DFT results

We ran DFT (PBEsol) on BaCdF4 [R-3m, rhombohedral] and found that its lattice constant a is 4.135 Å, its lattice constant c is 19.75 Å, its density is 5.548 g/cm³ and its mean distance to the nearest neighbour is 2.390 Å.
When BaSe3 [P-421m] (+1.5% biaxial strain in the (001) plane) is calculated with DFT (r2SCAN), the lattice constant a is 7.465 Å, the lattice constant c is 4.240 Å, the density is 5.260 g/cm³, the mean distance to the nearest neighbour is 2.640 Å, the shortest distance from Ba to its first shell of neighbours is 3.405 Å and the longest distance from Ba to its first shell of neighbours is 4.240 Å. Experiment gives unstrained BaSe3 (BaS3 type, P-421m) a density of 5.52 g/cm³ (X-ray powder diffraction). Experiment gives unstrained BaSe3 (P-421m) a = 7.287, c = 4.252 Å (single crystal, single-crystal X-ray diffraction).
When Ba3MnGe5O14 [P321, trigonal] is calculated with PBE+U, the lattice constant a is 8.636 Å and the lattice constant c is 5.428 Å.
We ran DFT (PBEsol) on fluorite-type CoSi2 [Fm-3m] (at 12 GPa) and found that its lattice constant a is 5.215 Å, its density is 5.389 g/cm³, its mean distance to the nearest neighbour is 2.258 Å, its shortest distance from Si to its first shell of neighbours is 2.258 Å, its longest distance from Si to its first shell of neighbours is 2.258 Å and its change in volume is -5.304 %. Measurements on CoSi2 (cubic, Fm-3m) at ambient pressure find a = 5.364 Å. Measurements on CoSi2 (fluorite, Fm-3m) at ambient pressure find a density of 4.94 g/cm³ (pycnometry).
When PbSn2Se3 [P-3m1, trigonal] is calculated with DFT (PBE), the lattice constant a is 4.317 Å, the lattice constant c is 10.60 Å, the density is 6.615 g/cm³ and the mean distance to the nearest neighbour is 3.043 Å.
When MnCoB8 [P2/m, monoclinic] (+1.5% (001) biaxial strain) is calculated with DFT (PBE), the lattice constant a is 4.681 Å, the lattice constant b is 2.993 Å, the lattice constant c is 5.285 Å, the density is 4.493 g/cm³, the mean distance to the nearest neighbour is 1.779 Å and the shortest distance from Mn to its first shell of neighbours is 2.017 Å.
When ordered PtGe0.5Si0.5 [Pmc21, orthorhombic] is calculated with DFT (r2SCAN), the lattice constant a is 3.661 Å, the lattice constant b is 6.052 Å, the lattice constant c is 5.703 Å, the density is 12.90 g/cm³, the mean distance to the nearest neighbour is 2.432 Å and the shortest distance from Pt to its first shell of neighbours is 2.391 Å.
We ran DFT (r2SCAN) on cubic perovskite BaTiO3 and found that its lattice constant a is 3.998 Å, its density is 6.061 g/cm³, its mean distance to the nearest neighbour is 2.164 Å and its shortest distance from Ti to another atom is 1.999 Å. Experimentally, it has a = 3.98 Å (E2_1 (perovskite type), listed as cubic, diffraction) and a density of 6.02 g/cm³ (cubic).
We ran DFT (PBEsol) on Ta2NbN3 [Cm, monoclinic] (+2% (001) biaxial strain) and found that its lattice constant a is 7.810 Å, its lattice constant b is 2.987 Å, its lattice constant c is 5.772 Å, its density is 12.54 g/cm³, its mean distance to the nearest neighbour is 2.197 Å and its shortest distance from Ta to its first shell of neighbours is 2.188 Å.
We ran PBE+D3(BJ) on Sn4ZrS2Se8 [P-3m1, trigonal] (6 GPa) and found that its lattice constant a is 3.702 Å, its lattice constant c is 27.64 Å, its density is 6.387 g/cm³ and its mean distance to the nearest neighbour is 2.647 Å.
When Sn4Ge9Si3 [Cm] (-3% biaxial strain in the (100) plane) is calculated with DFT (PBE), the lattice constant a is 28.63 Å, the lattice constant b is 4.053 Å, the lattice constant c is 7.037 Å, the density is 5.083 g/cm³, the mean distance to the nearest neighbour is 2.475 Å and the shortest distance from Sn to its first shell of neighbours is 2.553 Å.
When ScInGaN3 [Imm2] is calculated with DFT (PBEsol), the lattice constant a is 3.377 Å, the lattice constant b is 3.389 Å, the lattice constant c is 14.30 Å, the density is 5.510 g/cm³, the mean distance to the nearest neighbour is 2.042 Å and the shortest distance from Ga to its first shell of neighbours is 1.986 Å.
When GeBi2Sb2Te7 [P-3m1, trigonal] (-4.5% strain applied along the [11-20] axis) is calculated with rev-vdW-DF2, the lattice constant a is 4.329 Å, the lattice constant c is 24.31 Å, the density is 7.051 g/cm³, the mean distance to the nearest neighbour is 3.032 Å, the shortest distance from Sb to its first shell of neighbours is 3.000 Å and the longest distance from Sb to its first shell of neighbours is 3.190 Å.
When ZnB2I8 [P-3m1] is calculated with PBE+D3(BJ), the lattice constant a is 7.524 Å, the lattice constant c is 8.579 Å, the density is 4.352 g/cm³ and the mean distance to the nearest neighbour is 2.303 Å.
We ran DFT (r2SCAN) on Ba3HfTi2O9 [Amm2] and found that its lattice constant a is 12.04 Å, its lattice constant b is 5.801 Å, its lattice constant c is 5.830 Å, its density is 6.768 g/cm³, its mean distance to the nearest neighbour is 2.108 Å and its shortest distance from Ti to its first shell of neighbours is 1.858 Å.
We ran DFT (PBE) on MnFePd3Ni3 [Amm2] (+0.75% uniaxial strain along [010]) and found that its lattice constant a is 3.732 Å, its lattice constant b is 7.619 Å, its lattice constant c is 7.412 Å, its density is 9.552 g/cm³, its mean distance to the nearest neighbour is 2.588 Å and its shortest distance from Mn to its first shell of neighbours is 2.592 Å.